DFT results

* orthorhombic NiGeO₃ (Pmma, #51): r2SCAN+U and HSE06 (remark: has imaginary modes) high-frequency dielectric constant ε_∞ 3.72, optical index n 1.93, birefringence magnitude 0.068, normal-incidence reflectance below the band gap 0.101, electronic contribution to the polarizability 6.28 Å³ per formula unit, max. polar LO freq. 877 1/cm
* orthorhombic calcium tin oxide (Ca₃Sn₂O₇) (Cmcm, #63): r²SCAN (remark: has imaginary modes) high-frequency dielectric constant ε_∞ 3.73, optical index n 1.93, birefringence magnitude 0.031, normal-incidence reflectance below the band gap 0.101, electronic contribution to the polarizability 17.9 Å³ per formula unit, max. polar LO freq. 768 1/cm
* monoclinic ZnCu₂SiTe₂Se₂ (C2, #5): HSE high-frequency dielectric constant ε_∞ 8.33, optical index n 2.89, birefringence magnitude 0.105, normal-incidence reflectance below the band gap 0.236, electronic contribution to the polarizability 32.2 Å³ per formula unit
* orthorhombic calcium gold tin selenide (CaAu₂SnSe₄) (I222, #23): r2SCAN and r2SCAN+rVV10 high-frequency dielectric constant ε_∞ 7.21, ionic permittivity 5.46, optical index n 2.69, birefringence magnitude 0.438, normal-incidence reflectance below the band gap 0.209, electronic contribution to the polarizability 34.9 Å³ per formula unit
* rhombohedral Mg₃TeO₆ (R3, #146): r²SCAN high-frequency dielectric constant ε_∞ 3.23, ionic permittivity 5.80, optical index n 1.80, birefringence magnitude 0.008, normal-incidence reflectance below the band gap 0.081, electronic contribution to the polarizability 10.8 Å³ per formula unit
* orthorhombic C₃H₅NO₂SZn (P2₁2₁2₁, #19): HSE high-frequency dielectric constant ε_∞ 3.09, optical index n 1.76, birefringence magnitude 0.046, normal-incidence reflectance below the band gap 0.075, electronic contribution to the polarizability 11.9 Å³ per formula unit
* monoclinic ZnSrTeO₅ (C2/c, #15): r²SCAN high-frequency dielectric constant ε_∞ 3.61, ionic permittivity 7.96, optical index n 1.90, birefringence magnitude 0.054, normal-incidence reflectance below the band gap 0.096, electronic contribution to the polarizability 12.0 Å³ per formula unit
* rhombohedral lithium strontium niobium oxide (LiSr₃NbO₆) (R-3c, #167): HSE high-frequency dielectric constant ε_∞ 3.64, optical index n 1.91, birefringence magnitude 0.027, normal-incidence reflectance below the band gap 0.098, electronic contribution to the polarizability 17.3 Å³ per formula unit
* orthorhombic barium strontium oxide (Ba₃Sr₄O₇) (Immm, #71): r²SCAN high-frequency dielectric constant ε_∞ 3.70, ionic permittivity 32.9, optical index n 1.92, birefringence magnitude 0.007, normal-incidence reflectance below the band gap 0.100, electronic contribution to the polarizability 30.0 Å³ per formula unit
* monoclinic silver chromium oxide (AgCr₃O₈) (C2/m, #12): HSE high-frequency dielectric constant ε_∞ 4.78, optical index n 2.19, birefringence magnitude 0.220, normal-incidence reflectance below the band gap 0.139, electronic contribution to the polarizability 21.3 Å³ per formula unit
* In₂Li₃Na₃F₁₂ garnet: r²SCAN high-frequency dielectric constant ε_∞ 1.98, ionic permittivity 3.85, optical index n 1.41, birefringence magnitude 0.000, normal-incidence reflectance below the band gap 0.029, electronic contribution to the polarizability 14.7 Å³ per formula unit
* tetragonal Ca₂Al(SO₄)₂ClF₂·4H₂O (I4/m, #87): r²SCAN high-frequency dielectric constant ε_∞ 2.35, ionic permittivity 4.35, optical index n 1.53, birefringence magnitude 0.056, normal-incidence reflectance below the band gap 0.044, electronic contribution to the polarizability 23.1 Å³ per formula unit
* YOS (Cmce): HSE high-frequency dielectric constant ε_∞ 5.23, optical index n 2.29, birefringence magnitude 0.337, normal-incidence reflectance below the band gap 0.153, electronic contribution to the polarizability 6.95 Å³ per formula unit
* monoclinic lanthanum iron gallium oxide (La₂FeGaO₆) (P2₁/c, #14): r2SCAN+U and HSE06 high-frequency dielectric constant ε_∞ 4.74, ionic permittivity 24.5, optical index n 2.18, birefringence magnitude 0.033, normal-incidence reflectance below the band gap 0.137, electronic contribution to the polarizability 16.0 Å³ per formula unit
* trigonal bismuth zirconium tantalum oxide (BiZrTaO₆) (P-31c, #163): r²SCAN high-frequency dielectric constant ε_∞ 5.27, ionic permittivity 105, optical index n 2.30, birefringence magnitude 0.105, normal-incidence reflectance below the band gap 0.154, electronic contribution to the polarizability 17.4 Å³ per formula unit
* hexagonal tungsten molybdenum selenide (W₃MoSe₈) (P-6m2, #187): r2SCAN and r2SCAN+rVV10 high-frequency dielectric constant ε_∞ 12.0, ionic permittivity 0.17, optical index n 3.46, birefringence magnitude 1.310, normal-incidence reflectance below the band gap 0.305, electronic contribution to the polarizability 46.5 Å³ per formula unit
* orthorhombic indium selenide (InSe) (Pnnm, #58): r2SCAN and r2SCAN+rVV10 high-frequency dielectric constant ε_∞ 10.7, ionic permittivity 7.63, optical index n 3.28, birefringence magnitude 0.647, normal-incidence reflectance below the band gap 0.284, electronic contribution to the polarizability 9.60 Å³ per formula unit; vs measured: InSe (layered, R3m): electronic permittivity 7.34 (in the basal plane, reflectivity)
* trigonal SrSnS₂O₈ (P-3, #147): r²SCAN (remark: has imaginary modes) high-frequency dielectric constant ε_∞ 2.93, optical index n 1.71, birefringence magnitude 0.033, normal-incidence reflectance below the band gap 0.069, electronic contribution to the polarizability 17.4 Å³ per formula unit, max. polar LO freq. 1208 1/cm
* monoclinic calcium gallium niobium oxide (CaGaNbO₅) (C2/c, #15): HSE high-frequency dielectric constant ε_∞ 3.92, optical index n 1.98, birefringence magnitude 0.069, normal-incidence reflectance below the band gap 0.108, electronic contribution to the polarizability 12.2 Å³ per formula unit
* tetragonal Fe₂CaSrAs₂F₂ (P4mm, #99): r2SCAN and PBEsol+U high-frequency dielectric constant ε_∞ 15.5, ionic permittivity 6.44, optical index n 3.94, birefringence magnitude 2.303, normal-incidence reflectance below the band gap 0.354, electronic contribution to the polarizability 27.5 Å³ per formula unit
* monoclinic CaSi₂O₅: r²SCAN high-frequency dielectric constant ε_∞ 3.09, ionic permittivity 6.66, optical index n 1.76, birefringence magnitude 0.048, normal-incidence reflectance below the band gap 0.076, electronic contribution to the polarizability 7.88 Å³ per formula unit
* tetragonal magnesium cobalt iron oxide (Mg₁₄CoFeO₁₆) (P4/mmm, #123): r2SCAN+U and HSE06 high-frequency dielectric constant ε_∞ 3.19, ionic permittivity 7.08, optical index n 1.79, birefringence magnitude 0.018, normal-incidence reflectance below the band gap 0.080, electronic contribution to the polarizability 30.2 Å³ per formula unit
* rhombohedral sodium thulium sulfide (NaTmS₂) (R-3m, #166): r²SCAN high-frequency dielectric constant ε_∞ 4.74, ionic permittivity 7.41, optical index n 2.18, birefringence magnitude 0.260, normal-incidence reflectance below the band gap 0.137, electronic contribution to the polarizability 11.6 Å³ per formula unit
* orthorhombic CrCaB₃O₇ (Cmme, #67): HSE high-frequency dielectric constant ε_∞ 3.36, optical index n 1.83, birefringence magnitude 0.126, normal-incidence reflectance below the band gap 0.086, electronic contribution to the polarizability 11.0 Å³ per formula unit
* orthorhombic strontium vanadium oxide (SrV₂O₆) (Pnma, #62): HSE high-frequency dielectric constant ε_∞ 4.00, optical index n 2.00, birefringence magnitude 0.158, normal-incidence reflectance below the band gap 0.111, electronic contribution to the polarizability 13.4 Å³ per formula unit
* tetragonal strontium gallium telluride (SrGa₂Te₄) (I422, #97): r2SCAN and r2SCAN+rVV10 high-frequency dielectric constant ε_∞ 8.39, ionic permittivity 4.59, optical index n 2.90, birefringence magnitude 0.479, normal-incidence reflectance below the band gap 0.237, electronic contribution to the polarizability 38.7 Å³ per formula unit
* rhombohedral aluminum germanide (Al₆Ge₅) (R-3c, #167): r²SCAN high-frequency dielectric constant ε_∞ 27.4, ionic permittivity 9.79, optical index n 5.23, birefringence magnitude 0.359, normal-incidence reflectance below the band gap 0.461, electronic contribution to the polarizability 47.4 Å³ per formula unit
* NaVSe2 (R-3m): r2SCAN+U and HSE06 high-frequency dielectric constant ε_∞ 7.69, ionic permittivity 8.91, optical index n 2.77, birefringence magnitude 0.773, normal-incidence reflectance below the band gap 0.221, electronic contribution to the polarizability 14.0 Å³ per formula unit
* K3Cu2HP4O14 (P-1): r2SCAN and HSE06 (remark: has imaginary modes) high-frequency dielectric constant ε_∞ 2.49, optical index n 1.58, birefringence magnitude 0.118, normal-incidence reflectance below the band gap 0.050, electronic contribution to the polarizability 25.6 Å³ per formula unit, max. polar LO freq. 1425 1/cm
* Ba3W2O9 (R-3c): HSE high-frequency dielectric constant ε_∞ 3.76, optical index n 1.94, birefringence magnitude 0.033, normal-incidence reflectance below the band gap 0.102, electronic contribution to the polarizability 23.8 Å³ per formula unit
* monoclinic MgCa₂Si₂O₇ (P2₁/c, #14): r²SCAN high-frequency dielectric constant ε_∞ 2.81, ionic permittivity 9.30, optical index n 1.68, birefringence magnitude 0.014, normal-incidence reflectance below the band gap 0.064, electronic contribution to the polarizability 13.3 Å³ per formula unit; vs measured: MgCa2Si2O7 (akermanite, P-421m): refractive index 1.633 (at 589 nm); MgCa2Si2O7 (åkermanite, P-421m): size of the birefringence 0.008 (at 589 nm, approximate value)
* BaMnO(BO3) (Pnma): r2SCAN+U and HSE06 high-frequency dielectric constant ε_∞ 3.70, ionic permittivity 9.18, optical index n 1.92, birefringence magnitude 0.171, normal-incidence reflectance below the band gap 0.100, electronic contribution to the polarizability 10.1 Å³ per formula unit